crystal & space group & case & method & remark & result & expt. \\
\hline
WRh$_3$ & P6$_3$/mmc & - & HSEsol & - & computed electronic band gap 0.0 eV & - \\
Cu$_3$In$_4$ & R$\bar{3}$m & - & rev-vdW-DF2 & - & electronic DOS in a window of about ±0.2 eV centered on the Fermi energy 0.332 states/eV per atom & - \\
ZnIn$_2$ & I4/mcm & - & DFT (PBEsol) & - & mean atomic volume 22 Å³/atom & - \\
Ti$_3$Au & P4/mmm & - & PBEsol+DMFT & - & max. long-lived d moment (PM state) 0.213 μB; highest instantaneous on-site magnetic moment of the d electrons 1.684 μB; quasiparticle mass renormalisation 1.219 & - \\
NbVW$_2$ & Cmmm & - & HSE06 hybrid DFT & - & heat of formation -0.1 eV atom⁻¹ & - \\
inverse Heusler Fe$_2$CoSi & - & (001) plane strained biaxially by +1.5%, remaining dimensions unchanged & r2SCAN meta-GGA & - & wavenumber of the lowest-lying optical phonon at the Brillouin zone centre (negative if imaginary) 253.7 cm⁻¹ & - \\
silver orthoarsenate & P$\bar{4}$3n & - & DFT (PBEsol) & without LO-TO splitting & ω$_{max}$(Γ) 729 cm⁻¹ & - \\
rock salt titanium(IV) carbide & Fm$\bar{3}$m & - & MS-B86bl & - & mean atomic volume 10 Å³/atom & volume 10.13 Å³/atom (diffraction) \\